Simulation summary

formula & symmetry & case & functional & remark & ionization potential [eV] & experiment \\
\hline
Zr$_4$SnSe$_{10}$ & - & atomically thin sheet & optPBE-vdW & - & 6.0 & - \\
InSb3STe5 & Cm & sheet, 2 layers & r2SCAN+D4 & doubtful & 5.2 & - \\
SnHgS$_2$ & No. 166 & (11-20) surface plane, 3.6 Å thin film & r2SCAN & - & 5.6 & - \\
HfSn$_2$Se$_6$ & No. 162 & atomically thin sheet, 1L & PBEsol & - & 6.1 & - \\
CaPtAs & No. 26 & (110) surface plane, 11.7 Å thin film & r2SCAN & - & 3.8 & - \\
BeZnTe2 & Cm & (010) surface, 6.2 Å film & PBEsol+D3(BJ) & - & 5.4 & - \\
BaZnP & No. 12 & (010) surface plane, 12.5 Å thin film & HSE06 & doubtful: this k-mesh is coarse for a metal & 2.7 & - \\
Ca$_2$VO$_4$ & No. 55 & (010) surface plane, 13.7 Å thin film & HSE06 & - & 4.3 & - \\
Hf$_2$S$_3$Te & - & atomically thin sheet & BEEF-vdW & doubtful & 5.3 & - \\
PtPdTe2Se2 & Pc & (010) surface, 6.5 Å film & HSE06 & - & 5.6 & - \\
CaMgBi & No. 139 & (100) surface plane, 4.5 Å thin film & HSEsol & doubtful: this k-mesh is coarse for a metal & 3.7 & - \\
NaLiTa$_2$S$_4$ & No. 164 & (11-20) surface plane, 8.3 Å thin film & HSE06 & - & 3.9 & - \\
KHgS & C2/m & (001) surface, 14.2 Å film & PBE0@PBE & - & 3.9 & - \\
germanium dioxide & - & (001)-oriented film, thickness ≈ 10 Å & r2SCAN & - & 8.7 & - \\
Zr$_2$SSe$_3$ & - & atomically thin sheet & PBEsol & - & 5.6 & - \\
TlGeSbBr6 & P312 & (11-20) surface, 7.1 Å film & HISS & - & 6.9 & - \\
Al2PSb & I-42d & (110) surface, 6.2 Å film & HSE06 & - & 5.6 & - \\
cubic calcium fluoride & - & (311) surface plane, 11.5 Å thin film & TASK & - & 7.6 & CaF2 (Fm-3m): ionisation energy 11.96 eV (printed as work function, counted from valence band top) \\
Mo$_3$S$_3$SeTe$_2$ & No. 8 & atomically thin sheet, 2-layer & r2SCAN+rVV10 & doubtful & 4.2 & - \\
K2MgGeSe4 & I-42m & (001) surface, 10.0 Å film & PBEsol & - & 5.2 & - \\
Cu2O & Cmcm & (100) surface, 7.4 Å film & HSE12s & - & 6.3 & Cu2O (Pn-3m): ionisation energy 5.15 eV (photoemission threshold) \\
PrAlH6 & R-3m & (11-20) surface, 9.4 Å film & PBEsol & - & 4.2 & - \\
Ge$_4$SSe$_3$ & - & substitutional tellurium impurity at the selenium site (TeSe) (site 1 of 2) in a sheet, with 16.7% tellurium & PBEsol & - & 4.3 & - \\
Sc$_2$SiSe & No. 166 & (11-20) surface plane, 3.8 Å thin film & BEEF-vdW & - & 4.6 & - \\
SrIrGaO$_6$ & No. 149 & (11-20) surface plane, 5.1 Å thin film & LDA & - & 6.2 & - \\
NaAlP$_2$Se$_6$ & No. 5 & atomically thin sheet, 1L & r2SCAN+rVV10 & - & 6.4 & - \\
germanium monoxide & - & atomically thin sheet & HSE06 & - & 6.3 & - \\
Na$_4$AgI$_5$ & No. 166 & (11-20) surface plane, 4.5 Å thin film & HSE06 & - & 6.2 & - \\
WMoS3Te & Pm & sheet, 1 layer & r2SCAN+D3(BJ) & doubtful & 5.1 & - \\
rhombohedral tungsten disulfide & - & atomically thin sheet, 1L & r2SCAN+rVV10 & - & 5.9 & WS2 (R3m): ionisation energy 5.74 eV (film, 1 layer) \\
SrAgBiSe3 & P21/m & (010) surface, 4.2 Å film & HSE06 & - & 5.6 & - \\
SnGeTe$_2$ & No. 43 & (100) surface plane, 10.8 Å thin film & LDA & - & 4.8 & - \\